DFT results

At the DFT-PBEsol level, Ta₄FeZn [P4/mmm] shows a calculated VBM–CBM gap of 0.00 eV.

According to AM05, ScNbMnFe [P4₂/mmc] (+3% biaxial strain in the (001) plane) has a calculated VBM–CBM gap of 0.00 eV.

According to DFT-HSE06, SrMg₂Ag₂ [I4/mmm] has a density of states N(E) averaged over approximately E_F ± 0.2 eV of 0.505 states/eV per atom.

At the DFT-PBEsol level, CuAuSn [I4/mmm] (+3% biaxial strain in the (001) plane) shows a volume per atom of 18.2 Å3/atom.

According to DFT-HSE06, MgSc2ZrO6 [R3] (remark: doubtful) has a hole conductivity effective mass (directional harmonic mean) of 6.385 m0.

According to vdW-DF-cx, La₂Au₃Al₄Ge [P-4m2] has a density of states N(E) averaged over approximately E_F ± 0.2 eV of 0.388 states/eV per atom.

At the WC level, CdSiBr₆ [R-3] shows a G_H of 15.56 GPa, a modulus of elasticity (Hill average) of 40.13 GPa, an elastic tensor component C11 of 48.43 GPa, an elastic tensor component C12 of 18.31 GPa and an elastic tensor component C13 of 22.49 GPa.

According to rMS-RPBEl, Ti6CoS2 [P-62m] has a density of states N(E) averaged over approximately E_F ± 0.2 eV of 0.620 states/eV per atom.

At the DFT-PBEsol level, CeGa [Cmcm] (+1% biaxial strain in the (001) plane) shows a longest Ga–neighbour distance in the first coordination sphere of 2.575 Å and a strain component in the direction normal to (001) of -0.716 %.

At the DFT-r2SCAN level, CoRhH₆ [R-3] shows a volume per atom of 6.2 Å3/atom.

At the DFT-PBEsol level, VZrCN [P4mm] shows a density of states N(E) averaged over approximately E_F ± 0.2 eV of 0.519 states/eV per atom.

According to DFT-r2SCAN, Ir₂Bi₅O₁₂ [C2/m] (+0.75% shear strain between [001] and [010]) has an average nearest-neighbor distance ⟨d_NN⟩ of 2.171 Å, a shortest center-to-vertex distance in the O coordination polyhedron of 1.978 Å and a longest O–neighbour distance in the first coordination sphere of 2.459 Å.

At the DFT (LDA) level, CdCoF₅ [Immm] (no spin) shows a calculated VBM–CBM gap of 0.00 eV.

At the DFT-r2SCAN level, CaPb₂Te₃ [P-3m1] shows a calculated VBM–CBM gap of 1.51 eV.

According to DFT-PBEsol, BaLa₅S₈ [I-4] (remark: without LO-TO splitting) has a highest-frequency Γ mode without LO–TO splitting of 271 cm⁻¹.

According to DFT-r2SCAN, Zr₈NiPtGa₂ [P422] has a formation energy per atom of -0.54 eV per atom.

According to vdW-DF-cx, Cs₂InBiI₆ [Fm-3m] (+3% biaxial strain in the (111) plane) has a calculated VBM–CBM gap of 0.81 eV.

At the HISS level, PuIn₂ [P6/mmm] (remark: not the ground state) shows a calculated VBM–CBM gap of 0.00 eV.

At the TM level, LaAlH₆ [R-3m] shows a calculated VBM–CBM gap of 0.54 eV.

According to DFT-HSE06, CdZn₄S₂Se₃ [R3m] has a calculated E_g^dir of 2.356 eV.

According to PET-OMat-S (machine-learned potential), In4Pd2GaAl [P-6m2] (remark: without LO-TO splitting) has a highest-frequency Γ mode without LO–TO splitting of 220 cm⁻¹.

At the r2SCAN+D3(BJ) level, Pb₄H₆Cl₁₀Si₄ [P-1] (-3.6% uniaxial strain along [100], other dimensions held) shows an energy relative to the unstrained structure of 2.125 meV per atom and a uniaxial stress (+ tensile, − compressive) of -0.779 GPa.

Experiment gives InSb0.5As0.5 (alloy, zinc blende, F-43m) a band gap of 0.11 eV (film, 5 K, magneto-infrared transmission). At the DFT-HSE06 level, ordered InSb₀.₅As₀.₅ [P-6m2] (at 3 GPa) shows a calculated VBM–CBM gap of 0.00 eV.

According to r2SCAN-L, FeNi₄Cd₃ [P4/mmm] has a calculated VBM–CBM gap of 0.00 eV.